DFT results

formula & space group & system & theory & remark & result & lab value \\
\hline
alpha-UO3 & P-3m1 & Cl substituting for O (2-fold site), 1 in 27 & HSE06 & doubtful: the cells may differ in a second way, such as a distortion that only some of them made, so their differences needn't come from the stated change & theoretical largest energy gap near the Fermi level 1.561 eV; theoretical gap between the highest occupied and lowest unoccupied levels 1.561 eV & UO3 (P-3m1): band gap 2.26 eV (film, UV-vis spectroscopy) \\
iron cobalt phosphide (FeCoP4) & P2/m, #10 & antimony substitutional on phosphorus (next to 2 Co, 1 Fe and 1 P), 1 out of 16 & r2SCAN+rVV10 & doubtful: it includes the strain energy of another functional's geometry & ΔE_sub 1.34 eV & - \\
Mo3SnS6Se2 & P3m1, #156 & arsenic substitutional on sulfur (site 2 of 6), 1 out of 18 & GFN1-xTB (tight binding) & - & density of states within about 0.4 eV of the Fermi energy 0.318 states/eV per atom & - \\
stannite-type Cu2ZnGeTe4 & - & cobalt substitutional on zinc, 1 out of 4 & PBEsol & doubtful: the moment doesn't fit the electron count, so bands are partly filled on this k-mesh & theoretical gap between the highest occupied and lowest unoccupied levels 0.000 eV & - \\
scandium gallium oxide (Sc3GaO) & P6_3/mmc, #194 & - & HSE06 & - & density of states within about 0.4 eV of the Fermi energy 0.665 states/eV per atom & - \\
titanium tantalum nickel silicide (TiTaNi2Si2) & Amm2, #38 & (010)-oriented surface, 5.9 Å thick film & r2SCAN & - & density of states within about 0.2 eV of the Fermi energy 0.795 states/eV per atom & - \\
Sn4Si4CGe7 & P1, #1 & gallium substitutional on silicon (site 4 of 4), 1 out of 8 & PBEsol & - & ΔE_sub -0.04 eV & - \\
molybdenum cobalt nickel silicide (Mo2CoNi2Si4) & P-3m1, #164 & (11-20)-oriented surface, 3.8 Å thick film & HSEsol & - & WF 4.78 eV & - \\
InAu7Ge2 & I4/mmm & - & r2SCAN & without LO-TO splitting & top zone-centre optical mode 166 1/cm & - \\
BaSrNCl & R3m, #160 & (11-20)-oriented surface, 3.9 Å thick film & PBEsol & - & specific surface energy 0.40 J/m² & - \\
TiTaW2 & P4mm & neutral H interstitial, 32-atom cell, from the pure elements & HSE06 & doubtful: it includes the strain energy of another functional's geometry & formation enthalpy -0.81 eV & - \\
Hf2CuGa intermetallic & Fm-3m, #225 & (110)-oriented surface, 9.2 Å thick film & PBEsol & - & density of states within about 0.2 eV of the Fermi energy 0.867 states/eV per atom & - \\
lithium copper aluminum selenide (LiCuAl2Se4) & I-4, #82 & neutral aluminum-on-copper antisite, pure-element reservoirs, 64-atom supercell & PET-OMat-S (machine-learned potential) & - & formation enthalpy 0.91 eV & - \\
Pb4S2SeTe & P4mm, #99 & - & r2SCAN & - & cell parameter a 4.372 Å; c-axis length 12.51 Å & - \\
sodium gallium germanide (Na5GaGe2) & P2_1/m, #11 & (001)-oriented surface, 8.1 Å thick film & WC & - & E_vac − E_CBM 1.91 eV & - \\
In3B2As4Sb & P1, #1 & sulfur substitutional on arsenic (site 2 of 4), 1 out of 16 & HSE06 & - & theoretical largest energy gap near the Fermi level 0.587 eV; theoretical gap between the highest occupied and lowest unoccupied levels 0.000 eV & - \\